Calculated properties

According to GLLB-SC, Sr2CaMgZn2N4 in Amm2 has an electron effective mass of 0.34 m_e.

At the r²SCAN+rVV10 level, PbHgS2 in Amm2 shows a density of 8.059 g/cm³, a mean distance to the nearest neighbour of 2.680 Å, a lattice constant a of 3.845 Å, a lattice constant b of 3.764 Å, a lattice constant c of 13.44 Å and a mean distance from the Hg site to its first shell of neighbours of 2.526 Å.

According to PET-MAD-S 1.6 (machine-learned potential), omega-phase Ti ([0001] axis strained uniaxially by +0.75%) has an energy relative to the unstrained cell of 0.700 meV/atom and a uniaxial stress, positive in tension of 1.661 GPa.

According to SCAN0, Al2PSb in P3m1 has a computed band gap of 1.86 eV.

According to r2SCAN, Cs3RbH4Po4 in Imm2 has a formation energy of -0.62 eV/atom.

At the PBEsol level, Cu2MgSiTe4 in I-42m shows a formation energy of -0.23 eV/atom.

According to r2SCAN, SrPbTeO6 in P312 has a density of 6.269 g/cm³, a mean distance to the nearest neighbour of 2.034 Å, a lattice constant a of 5.460 Å, a lattice constant c of 5.318 Å and a mean distance from the Pb site to its 6 nearest neighbours of 2.173 Å.

According to HSE03, Hg2GaAl in C2/m has a density of states within about 0.2 eV of the Fermi level of 0.354 states/eV per atom, a shear modulus (Hill average) of 12.95 GPa, a Young's modulus (Hill average) of 35.64 GPa, a Poisson's ratio (Hill average) of 0.376, a longitudinal speed of sound in a polycrystal of 2.568 km/s and a transverse speed of sound in a polycrystal of 1.147 km/s.

According to rVV10, NbTe2 in P6_3/mmc has a formation energy of -0.37 eV/atom.

At the r2SCAN level, Re2CoGa in F-43m (on the lattice of Mn2CoGa) shows a magnetic moment of 0.46 μB/atom.

At the r2SCAN level, Cs3RbAu2AsP in Pm shows a hole mass (harmonic mean over directions) of 1.085 m_e.

At the SOGGA level, InGa2AlAs4 in Pmm2 ((100)-plane biaxial strain: +1.6%) shows a volume of 24.3 Å³/atom.

At the r²SCAN+rVV10 level, MoPt4 in I4/m shows a volume of 15.0 Å³/atom.

At the PBEsol level, In3AlSb2As2 in R3m ((0001)-plane biaxial strain: +1.2%) (remark: without LO-TO splitting) shows a highest zone-center phonon of 333 cm-1.

According to DD-r²SCANH, MgLaLuSiO6 in R3 has a computed band gap of 7.94 eV.

According to PET-OMat-S (machine-learned potential), Mg2YPd2 in I4/mmm has an elastic constant C44 of 16.61 GPa and a Poisson's ratio (Hill average) of 0.390.

At the SevenNet-0+D3(BJ) (machine-learned potential) level, RbK4AuSb2 in R-3m shows a formation energy of -0.48 eV/atom.

According to mBJ, LiSrSb in P63/mmc has a computed smallest direct gap of 1.626 eV.

According to r2SCAN, Sr3BiBr3 in Pm-3m has a formation energy of -2.04 eV/atom.

At the PBEsol level, Zn3InO4 in I-42m (remark: without LO-TO splitting) shows a highest zone-center phonon of 466 cm-1.

At the HSE12 level, K2Li2TiSe4 in C2/m (remark: doubtful) shows a hole mass (harmonic mean over directions) of 0.495 m_e.

According to PBEsol, TiAlO3 in R-3 ((0001)-plane biaxial strain: +1%) has a magnetic moment of 0.20 μB/atom.

When BP (F-43m) is measured, the smallest direct gap is 4.25 eV (film, photo- and electroreflectance). At the r2SCAN level, wurtzite BP in P6_3mc ([0001] axis strained uniaxially by +1.6%) shows a computed smallest direct gap of 3.043 eV.

At the BEEF-vdW level, In4Se3S2 in C2/m shows a density of states within about 0.2 eV of the Fermi level of 0.275 states/eV per atom.

Experimentally, MgO (cubic, Fm-3m) has a band gap of 7.5 eV. At the GLLB-SC level, zincblende MgO shows a computed band gap of 7.27 eV.

At the PBEsol level, BaSrCa2Sb2O in I4mm ((001)-plane biaxial strain: -3.6%) shows an energy relative to the unstrained cell of 26.60 meV/atom and a mean in-plane stress, positive in tension of -4.389 GPa.

At the optB88-vdW level, RhPt2Zn in P4/mmm shows a density of states within about 0.2 eV of the Fermi level of 0.830 states/eV per atom and a mean Fermi velocity of 4.194 10⁵ m/s.

At the rSCAN level, Zr3O in R-3c (keeping the Zr3N lattice) shows a density of states within about 0.2 eV of the Fermi level of 0.382 states/eV per atom.

At the AM05 level, BaMgRh2N2 in P4/mmm (remark: doubtful: it includes the strain energy of another functional's geometry) shows a formation energy of -0.07 eV/atom.

According to PBEsol, NiAs-type PdTe (under uniaxial strain of -2.25% in the [0001] direction, other dimensions fixed) (remark: without LO-TO splitting) has a highest zone-center phonon of 212 cm-1.

According to vdW-DF3-opt2, Au3InSb2 in I4/mmm has a computed band gap of 0.00 eV.

When HfO2 (phase not stated) is measured, the band gap is 5.9 eV. At the HSEsol level, o-HfO2 in Pca2_1 shows a computed band gap of 5.89 eV.